compound, symmetry, case, functional, remark, result, measured
MgPbCSe, R3m, -, GGA-PBEsol, -, energy of formation 0.6 eV per atom, -
HfPdSi, Pnma, "neutral Pd vacancy, 24-atom cell, from the pure elements", GGA-PBEsol, doubtful: it includes the strain energy of another functional's geometry, defect formation energy 3.1 eV, -
(100)-oriented rutile SnO2 surface, P42/mnm, 7.3 Å film, GGA-PBE, -, ionization potential 8.0 eV, "SnO2 (rutile, P42/mnm): ionisation energy = 8.5 eV"
(001)-oriented KF surface, Fm-3m, 10.6 Å film, GGA-PBEsol, -, mean distance to the nearest neighbour 2.622 Å; distance between the film's outermost nuclei 7.934 Å; shortest distance between two atoms 2.618 Å, -
(0001)-oriented CoAlO3 surface, R-3, 4.3 Å film, PET-OMat-S (machine-learned potential), -, surface energy 1.7 J/m², -
Mo2ReS3Se3, Cm, -, vdW-DF2, -, density of states within about 0.2 eV of the Fermi level 0.574 states/eV per atom, -
ordered HfNCl0.5Br0.5, R3m, -, MACE-MPA-0+D3(BJ) (machine-learned potential), -, lowest optical phonon at the zone centre (negative if imaginary) 87.16 cm⁻¹, -
ordered HgS0.5Se0.5, Cm, -, GGA-PBEsol, -, calculated band gap 0.0 eV, -